{"compound": "CdHgZnS3", "space_group": "P3m1", "method": "PBE+U", "theoretical band gap [eV]": 0.5}
{"compound": "monoclinic WMo2", "space_group": "C2/m", "method": "r2SCAN+D3(BJ)", "theoretical band gap [eV]": 0.0}
{"compound": "tetragonal LaAgTi2O6", "space_group": "P4/mmm", "method": "HSE03", "theoretical band gap [eV]": 3.0}
{"compound": "Co2AgAl3", "space_group": "Cm", "system": "at 4.5 GPa", "method": "SCAN", "theoretical band gap [eV]": 0.0}
{"compound": "monoclinic Sc2AlGaSiO8", "space_group": "Cm", "system": "(010) in-plane biaxial strain of +2%", "method": "PBE0", "theoretical band gap [eV]": 6.0}
{"compound": "monoclinic ZrSSe", "space_group": "P2/m", "method": "PBE", "theoretical band gap [eV]": 0.2, "experiment": "ZrSSe (alloy, P-3m1): band gap 1.32 eV (optical absorption)"}
{"compound": "orthorhombic Sn2ZrTiO6", "space_group": "Pmm2", "system": "-3% [010] uniaxial strain", "method": "r2SCAN", "theoretical band gap [eV]": 1.8}
{"compound": "monoclinic ZrGeSi2O8", "space_group": "C2", "method": "HSE06@PBE", "theoretical band gap [eV]": 6.3}
{"compound": "zinc-blende GaN", "space_group": "F-43m", "system": "+0.5% [111] uniaxial strain", "method": "PBE0@PBE", "theoretical band gap [eV]": 3.6, "experiment": "unstrained GaN (zincblende, F-43m): band gap 3.24 eV (300 K, direct)"}
{"compound": "CsCl-type CoTi", "method": "SCAN", "theoretical band gap [eV]": 0.0, "experiment": "band gap 0 eV (a metal, no gap)"}
{"compound": "orthorhombic GeSiO4", "space_group": "Cmmm", "method": "PBE0@PBE", "theoretical band gap [eV]": 5.8}
{"compound": "CdI2-type MgBr2", "space_group": "P-3m1", "system": "(0001) in-plane biaxial strain of +0.5%", "method": "HSE06@PBE", "theoretical band gap [eV]": 5.5, "experiment": "unstrained MgBr2 (P-3m1): band gap 8.2 eV"}
{"compound": "InAl3C3", "space_group": "P-6m2", "system": "+1.5% uniaxial strain along [1-100]", "method": "PBE", "theoretical band gap [eV]": 0.0}
{"compound": "Ti4CN3", "space_group": "Pmmm", "system": "-1% biaxial strain in the (010) plane", "method": "LDA", "theoretical band gap [eV]": 0.0}
{"compound": "rhombohedral SnGe", "space_group": "R-3m", "method": "LDA (VWN)", "theoretical band gap [eV]": 0.0}
{"compound": "GeSc2Se2Te2", "system": "nanosheet, biaxial strain ε_∥ = -0.5%", "method": "r2SCAN", "theoretical band gap [eV]": 0.0}
{"compound": "Ga4SeS3", "space_group": "Pm", "method": "GW (G0W0 from PBE)", "theoretical band gap [eV]": 2.7}
{"compound": "monoclinic Al2ScInN4", "space_group": "P2/m", "system": "+1.6% [001] uniaxial strain", "method": "GW (G0W0 from PBEsol)", "theoretical band gap [eV]": 2.9}
{"compound": "CeRu2Si2", "space_group": "I4/mmm", "system": "-3% biaxial strain in the (100) plane", "method": "LDA", "theoretical band gap [eV]": 0.0, "experiment": "unstrained CeRu2Si2 (I4/mmm): band gap 0 eV (a metal, no gap)"}
{"compound": "Cu3Au-type Pt3Ge", "method": "r2SCAN", "theoretical band gap [eV]": 0.0}
{"compound": "tetragonal ScBiO2Te", "space_group": "I4mm", "method": "RPBE", "theoretical band gap [eV]": 0.6}
{"compound": "gamma-CuBr", "space_group": "F-43m", "system": "+2% uniaxial strain along [111]", "method": "HSE06", "theoretical band gap [eV]": 1.6, "experiment": "unstrained CuBr (zinc blende, F-43m): band gap 3.05 eV (298 K)"}
{"compound": "Cu2InGaO4", "space_group": "P-3m1", "method": "GW (G0W0 from PBEsol)", "theoretical band gap [eV]": 1.7}
{"compound": "orthorhombic InAl3P2As2", "space_group": "Pmm2", "method": "HSE06@PBE", "theoretical band gap [eV]": 1.8}
{"compound": "orthorhombic Co3Al2GeO8", "space_group": "Imm2", "method": "PBE", "theoretical band gap [eV]": 0.0}
{"compound": "antiperovskite Li3OF", "space_group": "Pm-3m", "method": "HSE06@PBE", "theoretical band gap [eV]": 6.6}
{"compound": "trigonal KAlMo2O8", "space_group": "P-3m1", "system": "at 6 GPa", "method": "PBEsol", "theoretical band gap [eV]": 3.9}
{"compound": "orthorhombic BiGaO3", "space_group": "Imma", "method": "HSE06@PBE", "theoretical band gap [eV]": 2.4}
{"compound": "O2-type LiCoO2", "method": "WC", "theoretical band gap [eV]": 1.1}
{"compound": "HfZrC2", "space_group": "P4/mmm", "system": "+0.5% uniaxial strain along [001]", "method": "PBE", "theoretical band gap [eV]": 0.0}
{"compound": "tetragonal Pd4SiGe3", "space_group": "I4mm", "system": "under uniaxial strain of -2.4% in the [100] direction, other dimensions fixed", "method": "PBE", "theoretical band gap [eV]": 0.0}
{"compound": "rhombohedral MgBi2TiO6", "space_group": "R-3", "method": "r2SCAN", "theoretical band gap [eV]": 2.9}